First-principles data

| Compound | Symmetry | lab value | Method | Remark | Result |
|---|---|---|---|---|---|
| IrGe | Pnma | volume 15.37 Å³/atom (diffraction) | RPBE | - | average volume per atom 16.3 A^3/atom |
| C15 GdAl2 | - | a = 7.9 Å (Cu2Mg type) | r2SCAN0 | - | cell parameter a 7.905 Å |
| Ca5(PO4)3F | P63/m | a = 9.37, c = 6.88 Å (apatite) | SCAN | - | cell parameter a 9.331 Å; c lattice constant 6.856 Å |
| PbBrF | P4/nmm | - | r²SCAN | - | K_0 38 GPa |
| diamond-cubic Ge | Fd-3m | highest zone-centre phonon 300 cm⁻¹ (at room temperature, by Raman spectroscopy, on intrinsic Ge) | LDA | without LO-TO splitting | highest optical phonon frequency at Γ 291 1/cm |
| KFeO2 | Pbca | - | r²SCAN | in its own antiferromagnetic order | magnetic moment 0.00 μB per atom |
| gahnite (ZnAl2O4) | - | C44 139 GPa (spinel, single crystal, 298 K, Brillouin scattering) | r2SCANh | - | single-crystal elastic constant C33 313 GPa; single-crystal elastic constant C44 153 GPa; single-crystal elastic constant C66 153 GPa |
| α-CoI2 | P-3m1 | - | B3LYP | it relaxed far from the starting structure | average volume per atom 49.6 A^3/atom |
| huntite-type GdFe3(BO3)4 | - | - | BEEF-vdW | - | spin moment per Gd atom 6.84 Bohr magnetons; spin moment per Fe atom 3.83 Bohr magnetons |
| Cs2AgVS4 | Fddd | - | BLYP | - | formation enthalpy -1.10 eV per atom |
| Pb2V2O5(SeO3)2 | P-1 | volume 14.04 Å³/atom (293 K, diffraction) | r²SCAN | - | average volume per atom 14.1 A^3/atom |
| Fe4O5 | Cmcm | bulk modulus 190 GPa (single-crystal and powder X-ray diffraction in neon) | RPBE | - | K_0 159 GPa |
| HgIn2S4 | Fd-3m | band gap 1.67 eV (10 K, optical transmission) | HSE06 | - | calculated band-gap energy 1.48 eV |
| SrGa2O4 | P21/c | static permittivity 9.2 (ceramic, microwave frequency, sintered at 1275 C) | HSEsol | - | low-frequency dielectric constant 9.8 |
| beta-GeS2 | - | formation enthalpy -125 kJ/mol (at 298 K, by fluorine bomb calorimetry) | MS2 | - | formation enthalpy -0.42 eV per atom |
| chalcopyrite CuGaS2 | I-42d | band gap 2.49 eV | HSEsol | - | calculated band-gap energy 2.20 eV |